Computed values

compound; symmetry; system; functional; remark; result; experimental value
orthorhombic TiZr₂TaN₄; Cmmm; -; DFT-PBEsol; -; enthalpy of formation -1.67 eV atom⁻¹; -
TbSBr; P4/nmm; -; DFT-PBEsol; -; highest spin magnetic moment among all atomic sites 5.736 μB; -
CaHfN2; I41/amd; -; DFT-r2SCAN; -; V/N 12.9 Å³/atom; -
tetragonal Cu₂MgGeTe₄; I4̄2m; P = 6 GPa; DFT-r2SCAN; without LO-TO splitting; highest phonon wavenumber at q = 0 (without LO–TO splitting) 301 cm⁻¹; -
tetragonal Pt₂LaAs₂; I4/mmm; -; DFT-HSE06; -; computed E_g 0.00 eV; -
tetragonal Al₆NbTa; P4/mmm; -; DFT-PBEsol; -; V/N 16.5 Å³/atom; -
tetragonal ZnHg₃Se₄; I4̄2m; -; Stillinger-Weber (force field); -; lowest zone-centre optic mode frequency (negative when imaginary) 67.67 cm⁻¹; -
tetragonal VNbF₆; I4/mmm; (001)-plane biaxial strain: +4.5%, cell clamped out of plane; DFT-PBEsol; -; "mean distance to the closest neighbouring atom 2.018 Å; minimum first-shell coordination distance d_min of F 1.969 Å; distance from F to its farthest first-shell neighbor 2.108 Å"; -
Pd10ZnHg; C2/m; -; DFT-r2SCAN; -; V/N 15.2 Å³/atom; -
trigonal PtLaAsO₆; P312; -; MACE-MPA-0 (machine-learned potential); -; V/N 13.3 Å³/atom; -
tetragonal ZnNiLa₂C; P4/mmm; -; DFT-r2SCAN; -; density of states within about 0.4 eV of the Fermi energy 0.772 states/eV per atom; -
cubic SrBa₃Na₄As₄; P4̄3m; -; DFT-r2SCAN; -; enthalpy of formation -1.03 eV atom⁻¹; -
monoclinic Pb₂HgCl₄; C2/m; -; PET-OMAD-S (machine-learned potential); -; V/N 35.0 Å³/atom; -
coesite (SiO₂); C2/c; -; r2SCAN+D4; -; "average high-frequency dielectric constant 2.538; n_∞ (orientational average) 1.593"; "refractive index 1.599 (coesite, monoclinic, at 589 nm); SiO2 (phase not stated): electronic permittivity 2.3 (from n squared)"
HfV5; Cmmm; -; PET-OMat-S (machine-learned potential); without LO-TO splitting; highest phonon wavenumber at q = 0 (without LO–TO splitting) 262 cm⁻¹; -
monoclinic Ag₂KCsO₄; C2; (001)-plane biaxial strain: -3%, cell clamped out of plane; SCAN+rVV10; -; computed minimum vertical band gap 1.767 eV; -
orthorhombic Be₃HgS₂Se₂; Pmm2; -1.6% biaxial strain parallel to (001); DFT-r2SCAN; -; "lowest zone-centre optic mode frequency (negative when imaginary) 23.81 cm⁻¹; average high-frequency dielectric constant 6.369; n_∞ (orientational average) 2.524"; -
trigonal Ge₃C; P3m1; -; GFN1-xTB (tight binding); -; lowest zone-centre optic mode frequency (negative when imaginary) 60.86 cm⁻¹; -
orthorhombic Ba₄SiGeO₈; Pmn2₁; P = 4 GPa; DFT-r2SCAN; -; computed E_g 5.44 eV; -
c-BP; -; shear strain of +1.5% between the [110] and [001] directions; AM05; -; "E_strain 1.512 meV atom⁻¹; shear stress component 2.739 GPa"; -
orthorhombic CoFe₅; Cmmm; -; PBEsol+SOC; -; net magnetization 2.35 μ_B/atom; -
orthorhombic CuLi₄NBrCl; Imm2; -; DFT (LDA); -; V/N 15.2 Å³/atom; -
K2CdSiSe4; I-4; -; DFT-r2SCAN; -; V/N 30.0 Å³/atom; -
orthorhombic Co₂VZr₃; Fmm2; -; MACE-MPA-0 (machine-learned potential); -; "Voigt–Reuss–Hill shear modulus 25.64 GPa; Young's modulus (Voigt–Reuss–Hill average) 71.63 GPa; ω_max(Γ) of the simulation cell 202.7 cm⁻¹; ν (Hill average) 0.397; v_L (polycrystal) 4.579 km s⁻¹; S-wave velocity of the polycrystalline material 1.896 km s⁻¹"; -
hexagonal Al₂Ti; P6₂22; -; HISS; -; V/N 16.6 Å³/atom; Al2Ti (Cmmm): volume 16.09 Å³/atom (diffraction)
tetragonal HfScP₂; P4/mmm; -; DFT (LDA); -; "density of states within about 0.2 eV of the Fermi energy 0.342 states/eV per atom; average electron speed at the Fermi level 7.202 10⁵ m/s"; -
tetragonal Rh₂TiHfAs₂; P4̄m2; -; DFT-HSE06; -; "ω_max(Γ) of the simulation cell 275.0 cm⁻¹; energy of mixing ΔE_mix (reference states: TiRhAs and HfRhAs, both in space group F4̄3m) 10.08 meV atom⁻¹"; -
cubic CuMo₂Ti; F4̄3m; -; vdW-DF-cx; -; computed E_g 0.00 eV; -
LiSeAsS; Pm; -; DFT-r2SCAN; -; computed minimum vertical band gap 0.447 eV; -
monoclinic Al₂Mo; P2/m; -; DFT (LDA); -; density of states within about 0.2 eV of the Fermi energy 0.693 states/eV per atom; -
monoclinic HgZnCd₄Se₆; Cm; -; DFT-PBEsol; -; "Voigt–Reuss–Hill shear modulus 16.67 GPa; Young's modulus (Voigt–Reuss–Hill average) 45.29 GPa; ω_max(Γ) of the simulation cell 206.3 cm⁻¹; energy of mixing ΔE_mix (reference states: Cd₂HgSe₃ and Cd₂ZnSe₃, both in space group P3m1) -1.292 meV atom⁻¹; ν (Hill average) 0.358; v_L (polycrystal) 3.533 km s⁻¹"; -
triclinic Zn₄Mg₄Se₃S₅; P1; -; DFT-r2SCAN; -; computed E_g 3.14 eV; -